{"formula": "HfZrN2", "sg": "P4/mmm", "case": "(110) surface, 6.9 Å film", "xc": "PBE", "density of states within about 0.2 eV of the Fermi level [states/eV per atom]": 0.333}
{"formula": "1T-HfSe2", "sg": "P-3m1", "case": "sheet, 4 layers", "xc": "LDA", "computed band gap [eV]": 0.3, "experiment": "bulk HfSe2 (1T octahedral layered, P-3m1): band gap 1.13 eV"}